Calculated properties

Q: What does evGW0@r2SCAN give for Cd6S2SeTe3 (P3m1)?
A: The calculated band gap is 1.08 eV.

Task: estimate the B1WC result for Pb2H7NS (Cc).
Answer: calculated band gap 2.19 eV

Q: What does hybrid DFT (HSE06) give for Ca2CrP3 (P-1)?
A: The calculated band gap is 0.00 eV.

Task: estimate the DFT (PBEsol) result for Zr4N3 (Cmmm) (+2.4% biaxial strain in the (001) plane, other dimensions held).
Answer: calculated band gap 0.00 eV

Task: estimate the GW (G0W0@r2SCAN) result for MoO3 (Cmcm) (+2% [100] uniaxial strain, lateral dimensions fixed).
Answer: calculated band gap 0.67 eV
In the lab, unstrained MoO3 (Pnma) shows a band gap of 2.9 eV.

Task: estimate the HSE12s result for Rh5Cu3 (Cmmm).
Answer: calculated band gap 0.00 eV

Task: estimate the hybrid DFT (HSE06) result for Ag7Ga2 (P-3m1).
Answer: calculated band gap 0.00 eV

Q: What does hybrid DFT (HSE06) give for Fe14AlPb (Cmmm) (lattice parameters set to Fe14AlGe values)?
A: The calculated band gap is 0.00 eV.

Q: What does hybrid DFT (HSE06) give for Ba2Ca2Sb2Se (I4/mmm)?
A: The calculated band gap is 1.04 eV.

Task: estimate the hybrid DFT (HSE06) result for YAg2Sb (P63/mmc) (lattice parameters set to YPd2Sb values).
Answer: calculated band gap 0.00 eV

Task: estimate the WC result for YAu2Sn2 (P4/nmm).
Answer: calculated band gap 0.00 eV

Task: estimate the DFT (PBEsol) result for PbBe3S3Se (Pmm2).
Answer: calculated band gap 0.48 eV

Q: What does hybrid DFT (HSE06) give for ZrMnZn3Hg (R3m) (+0.8% uniaxial strain along [0001])?
A: The calculated band gap is 0.00 eV.

Task: estimate the hybrid DFT (HSE06) result for Ag2GeS3 (Cmc21) (+2.4% biaxial strain in the (100) plane, other dimensions held).
Answer: calculated band gap 1.60 eV
As measured, unstrained Ag2GeS3 (Cmc21) has a band gap of 1.98 eV (optical absorption edge).

Task: estimate the DFT (r2SCAN) result for La6As2P3Te (C2/m).
Answer: calculated band gap 0.00 eV

Task: estimate the PBEsol+SOC result for FeIr4Zn2Sn (P4/mmm).
Answer: calculated band gap 0.00 eV

Q: What does DD-r2SCANH give for La4NiO8 (Cmmm)?
A: The calculated band gap is 2.62 eV.

Task: estimate the TASK result for Xe (Im-3m) (at 2 GPa).
Answer: calculated band gap 9.56 eV
As measured, Xe (solid) at ambient pressure has a band gap of 9.3 eV (at normal density).

Q: What does GLLB-SC give for SnGe3O8 (C2/m) (+2% [100] uniaxial strain, lateral dimensions fixed)?
A: The calculated band gap is 2.99 eV.

Q: What does HISS give for NbP2 (C2/m) (ε_biax = -1% in the (010) plane)?
A: The calculated band gap is 0.00 eV.

Q: What does N12 give for Ru2PdNiSiGe3 (Pm)?
A: The calculated band gap is 0.00 eV.

Task: estimate the HSE12s result for TaMo6Cr (Cm).
Answer: calculated band gap 0.00 eV

Q: What does DFT (PBEsol) give for LiLuCl4 (I41/a) (ε_biax = +2.4% in the (100) plane)?
A: The calculated band gap is 4.62 eV.

Q: What does vdW-DF-cx give for Zn4P (Pm-3m)?
A: The calculated band gap is 0.00 eV.